DFT results

Sr4Sb2O (I4mm), uniaxial strain ε = -1% along [001]; SevenNet-0+D3(BJ) (machine-learned potential) (remark: doubtful); V/N 29.6 Å3/atom
HfZrB4 (Pmmm); optB88-vdW; average DOS within approximately ±0.2 eV of the Fermi level 0.095 states/eV per atom
Zn3SSeTe (Cm), under +3.38% shear between [001] and [010]; DFT-LDA; strain energy 3.360 meV per atom; τ 1.424 GPa
AlHf4N4 (I4/m), at 16 GPa; r2SCAN meta-GGA (remark: without LO-TO splitting); highest-frequency Γ mode without LO–TO splitting 604 cm⁻¹
orthorhombic NiGe (Pnma), uniaxial strain ε = +3% along [010]; r2SCAN meta-GGA; V/N 13.4 Å3/atom [expt.: unstrained NiGe (Pnma): volume 13.40 Å³/atom (diffraction)]
AuCuAl2Se4 (I-4), +1.12% shear strain between [100] and [001]; HSE06 hybrid DFT; frequency of the lowest Γ-point optical mode (negative values denote imaginary frequencies) 25.36 cm⁻¹
Li2YScSeS3 (Pm); GW (G0W0@r2SCAN); theoretical band gap 3.18 eV
Mo2Nb2CN3 (Pmm2); r2SCAN meta-GGA; λ 0.232; 300 K electron mean free path 11.58 nm